Crystal	Space group	Case	Theory	Remark	Result	observed
SrCa2PbTe3Se	Pm, #6	-	DFT-PBEsol	-	ΔEf -1.40 eV per atom	-
1T-TiSe2	-	-	r2SCAN+rVV10	-	density of states N(E) averaged over approximately EF ± 0.2 eV 0.228 states/eV per atom; ⟨vF⟩ 3.258 10⁵ m/s	-
RbLi2ScSb2	P-3m1, #164	-	DFT (LDA)	-	min. optical phonon freq. at Γ (imag. as negative) 67.97 cm-1	-
NbO	Pm-3m, #221	-	N12	-	density of states N(E) averaged over approximately EF ± 0.2 eV 0.376 states/eV per atom	-
Cs2Ag2ZnHgSe4	C222	-	HSE03+SOC	doubtful: the cell and its end members may not have kept one structure	mixing energy relative to CsAgHgSe2 and CsAgZnSe2 in the I-4m2 structure -7.890 meV/atom	-
ordered Sn0.2Ge0.8	Imma, #74	+1.2% (100) biaxial strain	DFT-PBEsol	without LO-TO splitting	highest Γ-point phonon frequency 263 cm-1	-
YZr2N3	I4/mmm, #139	-	DFT-HSE06	-	calculated electronic band gap 0.00 eV	-
α-TiBr3	-	-	PBEsol+DMFT	-	calculated electronic band gap 0.38 eV	-
MgAl2SeSTe2	P1, #1	-	DFT-r2SCAN	-	ΔEf -0.98 eV per atom	-
KHI2	I4/mcm, #140	+3% biaxial strain in (001), no Poisson relaxation	DFT-HSE06	without LO-TO splitting	highest Γ-point phonon frequency 666 cm-1	-
IrPdIn	C2/m, #12	-	DFT (LDA)	doubtful: it includes the strain energy of another functional's geometry	ΔEf -0.08 eV per atom	-
Ba2Cu2STeSe	Cm, #8	-	DFT-HSE06	-	shortest Ba–X distance (X in the first shell) 3.005 Å; maximum first-shell bond length around barium 3.054 Å	-
Ba2SrNP	P4/mmm	-	PET-MAD-S 1.6+D3(BJ) (machine-learned potential)	-	elastic constant C44 28.57 GPa; Hill-averaged Poisson ratio 0.244; vL (polycrystal) 4.385 km s⁻¹; transverse sound velocity vt of the polycrystalline aggregate 2.552 km s⁻¹; elastic-constant Debye temperature TD 276.3 K	-
La2SeO5	Aem2, #39	-	PET-OMAD-S (machine-learned potential)	-	atomic volume 17.3 Å3/atom	-
CaCuMnGe2	I-4m2, #119	-	DFT-r2SCAN	-	density of states N(E) averaged over approximately EF ± 0.2 eV 0.274 states/eV per atom; DOS spin polarization near EF 22.06 %; largest on-site spin moment 3.814 μB	-
LaAgOSe	P4/nmm, #129	-	DFT-PBEsol	-	hole effective mass (harmonic mean over directions) 0.430 m_0; GH 38.52 GPa; Hill-averaged Young's modulus 99.20 GPa; elastic constant C11 153.1 GPa; elastic constant C12 57.53 GPa	-
ordered ZrGe0.5Si0.5O4	I-4, #82	-	HSE06+BSE	-	binding energy of the lowest zero-momentum exciton 0.758 eV; lowest optically allowed excitonic transition energy 5.328 eV; index of refraction at 589 nm (excitons included) 2.150	-
ordered ZnSi0.25Ge0.75N2	P1, #1	-	DFT-HSE06	-	calculated electronic band gap 3.74 eV	-
TiHg	Pmma	on the lattice of TiAu	MACE-MPA-0 (machine-learned potential)	-	min. optical phonon freq. at Γ (imag. as negative) 77.45 cm-1	-
TiCo2Pt	Cmmm	-	DFT-r2SCAN	doubtful	magnetic moment per atom 0.46 Bohr magnetons per atom	-
Pd2AuIn	P4/mmm, #123	-	DFT-r2SCAN	-	atomic volume 16.7 Å3/atom	-
CsZn4BiAs2	P4/mmm, #123	at 1 GPa	DFT-PBEsol	without LO-TO splitting	highest Γ-point phonon frequency 213 cm-1	-
LaPd3Au2	P6/mmm, #191	at the lattice parameters of SrPd3Au2	WC	-	density of states N(E) averaged over approximately EF ± 0.2 eV 0.399 states/eV per atom	-
CsMgSbCl6	P312, #149	-	DFT-PBEsol	-	calculated electronic band gap 3.41 eV	-
MgZn4O5	R3m	-	DFT-HSE06	-	calculated direct band gap 2.708 eV; hole effective mass (harmonic mean over directions) 0.829 m_0	Zn0.8Mg0.2O (alloy, Fm-3m): smallest direct gap 4.73 eV (film, abstract says band gap)
ordered Hf0.5Zr0.5GeO4	Cm, #8	-	DFT-r2SCAN	without LO-TO splitting	highest Γ-point phonon frequency 797 cm-1	-
ordered In0.8Al0.2P0.8As0.2	Imm2, #44	-1.5% (010) biaxial strain	DFT-HSE06	-	atomic volume 24.6 Å3/atom	-
GaAu2Cu9	P-3m1, #164	-	DFT-HSE06	-	density of states N(E) averaged over approximately EF ± 0.4 eV 0.253 states/eV per atom	-
ScHfSnN	P6_3mc, #186	-	DFT-PBEsol	-	resistivity ρ at 300 K 17.7 μΩ cm	-
CuInSSe	I212121	-2.25% uniaxial strain along [001]	DFT-r2SCAN	-	atomic volume 22.7 Å3/atom	-
ordered Cd0.125Hg0.5Zn0.375Se	R3m, #160	-	PET-OMat-S (machine-learned potential)	-	ΔEf -0.41 eV per atom	-
SnN	P-62m, #189	-	SevenNet-0 (machine-learned potential)	-	min. optical phonon freq. at Γ (imag. as negative) 77.24 cm-1	-